Calculated properties

compound, symmetry, system, method, remark, result, experiment
WZ InAs, -, shear strain of +4.5% between the [0001] and [1-100] directions, TM, -, energy relative to the unstrained cell 3.422 meV/atom; shear stress 0.878 GPa, -
LaOBr, "P4/nmm, tetragonal", -, M05, -, calculated smallest direct gap 6.455 eV, "optical gap 5.35 eV (powder, diffuse reflectance edge)"
Al3P2As, C2/m, C2/m order, PET-MAD-S 1.6 (machine-learned potential), -, formation energy -0.35 eV per atom, -
NbRu5Al4, "P4/mmm, tetragonal", -, r2SCAN+SOC, -, calculated band gap 0.00 eV, -
Hf4InGa, "Cmmm, orthorhombic", -1.2% uniaxial deformation along [010], rSCAN, -, calculated band gap 0.00 eV, -
Sc6FeAg2, "Amm2, orthorhombic", -, LDA, -, density of states within about 0.2 eV of the Fermi level 1.532 states/eV per atom, -
Mn3Ir4Ga, "Pmmm, orthorhombic", -, PBEsol, doubtful; without LO-TO splitting, highest zone-center phonon frequency 248 cm⁻¹, -
LaY3Zn3Ga, "R-3m, rhombohedral", "25% unlike-species pairs, R-3m ordering", PBEsol, -, formation energy -0.40 eV per atom, -
GaAlP2, P3m1, "+2% biaxial strain in the (0001) plane, other dimensions held", PET-MAD-S 1.6 (machine-learned potential), -, "energy relative to the unstrained cell 9.968 meV/atom; mean in-plane stress, positive in tension 3.754 GPa", -
BaInCuS3, "Cmcm, orthorhombic", -, HSE06, -, calculated smallest direct gap 1.472 eV; median energy of the optical transitions 6.378 eV, -
Ag12In3Sn, "Im-3m, cubic", -, r²SCAN, -, density of states within about 0.4 eV of the Fermi level 0.305 states/eV per atom, -
Ge6Se5Te, C2/m, +3% uniaxial strain along [100], PET-MAD-S 1.6 (machine-learned potential), "doubtful: the cells may differ in a second way, such as a distortion that only some of them made, so their differences needn't come from the stated change", "energy relative to the unstrained cell 4.374 meV/atom; uniaxial stress, positive in tension 0.797 GPa", -